DFT results

When ScB2 (P6/mmm) is measured, the volume is 10.08 Å³/atom (diffraction). According to optB88-vdW, AlB2-type scandium diboride (space group P6/mmm, #191) has a V/N of 10.0 Å³/atom.

In experiments on SbSI (Pnma), the volume is 29.49 Å³/atom (diffraction). According to SCAN, paraelectric antimony sulfoiodide has a V/N of 31.3 Å³/atom.

According to HSEsol, EuF2 (europium(II) fluoride) (space group Fm-3m, #225) has a theoretical min. direct gap of 2.49 eV.

At the RPBE level, scheelite strontium tungstate (remark: the highest polar mode's) shows a TO phonon frequency at Γ of 771 cm-1.

At the optB88-vdW level, CaC2-type lutetium dicarbide shows a V/N of 12.8 Å³/atom.

At the vdW-DF3-opt2 level, HgTlCl3 (space group Pnma, #62) shows a V/N of 27.2 Å³/atom.

At the DFT-r2SCAN level, inverse spinel nickel ferrite (space group Imma, #74) shows a V/N of 10.2 Å³/atom.

Measurements on Li(H2SeO3)(HSeO3) (Pc) find a volume of 10.82 Å³/atom (diffraction). At the DFT-r2SCAN level, Li(H2SeO3)(HSeO3) (lithium trihydrogen selenite) (space group Pc, #7) shows a V/N of 10.8 Å³/atom.

In experiments on BiI3 (R-3), the band gap is 1.7 eV. According to SCAN, rhombohedral bismuth triiodide has a theoretical E_gap of 2.63 eV.

When CuPbAsS3 (Pmn21) is measured, the volume is 22.49 Å³/atom (diffraction). At the rVV10 level, seligmannite (CuPbAsS3) shows a V/N of 23.5 Å³/atom.

As measured, KPb2Cl5 (P21/c) has a band gap of 4.79 eV (monoclinic). At the HSE06 with spin-orbit coupling level, KPb2Cl5 (potassium lead chloride) (space group P21/c, #14) (on the r2SCAN+rVV10 structure) (remark: it relaxed far from the starting structure) shows a theoretical min. direct gap of 4.06 eV.

According to revTPSS, Na6Si3OS8 (space group P21/c, #14) has a V/N of 22.3 Å³/atom.